Simulation summary

Within r2SCAN, Ag2TeO4 [No. 65] is found to have a magnetization M of 0.00 Bohr magnetons per atom.
Within r2SCAN, CaMg2Ir4Ge2 [No. 139] is found to have an atomic volume of 16.7 Å³/atom.
AgTcF7 [No. 2] was studied in r2SCAN+rVV10, where its D_calc equals 4.43 g/cm3, its ΔE vs. competing phases equals 17 meV/atom and its cohesive energy (E_coh) equals 3.76 eV per atom.
Within r2SCAN+rVV10, CsCaFeTe3 [No. 63] is found to have a maximum atomic magnetic moment μ_max of 3.51 Bohr magnetons, a μ_0M_s of 0.00 T and a magnetic energy difference ΔE = E_other − EFM (lowest-energy other order) of -183 meV per magnetic atom.
Ti8P15 [Pm] was studied in r2SCAN, where its formation energy from the elements equals -0.89 eV per atom.
Within r2SCAN+rVV10, Cu2Ni6O7(OH)2 [No. 12] is found to have a formation energy from the elements of -1.08 eV per atom.
Within r2SCAN, Nb2Ru3Si2 [No. 160] is found to have a D_calc of 8.44 g/cm3 and a cohesive energy (E_coh) of 6.47 eV per atom.
Within r2SCAN, K3MnH5 [No. 140] is found to have a D_calc of 1.79 g/cm3, a ΔE vs. competing phases of -5 meV/atom and a cohesive energy (E_coh) of 2.18 eV per atom.
SrMnH8 [P42/nmc] was studied in PBE, where its D_calc equals 2.87 g/cm3, its ΔE vs. competing phases equals 60 meV/atom and its cohesive energy (E_coh) equals 2.50 eV per atom.
Within PBEsol, scheelite-type BaWO4 [No. 88] is found to have a mean linear thermal expansion coefficient at room temperature (full QHA, PBEsol) of 13.2 ppm/°C and a fraction of the positive contribution to thermal expansion canceled by modes with negative Grüneisen parameters at room temperature (PBEsol) of 2 %. As measured, it has a linear thermal expansion coefficient of 23 10⁻⁶/K (single crystal, along c, 298.15 to 573.15 K).
Within PBE, HfNb2V6 [No. 164] (treated as non-magnetic) is found to have an atomic volume of 15.6 Å³/atom.
Within G0W0 from HSE06, perovskite KCoF3 [Pm-3m] is found to have a spin-conserving Eg^dir (G0W0/HSE06) of 7.71 eV, a splitting between majority- and minority-spin conduction band edges in HSE06-based G0W0 of 0.00 eV, an Eg (G0W0/HSE06) of 7.67 eV and an exchange splitting of the valence band maximum from G0W0 on top of HSE06 of 0.00 eV.
cubic FeZrF6 was studied in r2SCAN, where its magnetization M equals 0.00 Bohr magnetons per atom.
Within HSE06, Si2O3(SO4) [No. 120] is found to have a magnetization M of 0.00 Bohr magnetons per atom.
Ba5In5Pb [No. 187] was studied in r2SCAN, where its formation energy from the elements equals -0.63 eV per atom.
AcZn2GeSi [No. 107] was studied in r2SCAN+rVV10, where its D_calc equals 7.55 g/cm3, its ΔE vs. competing phases equals 33 meV/atom, its cohesive energy (E_coh) equals 3.67 eV per atom and its DOS at EF equals 0.37 per eV per atom.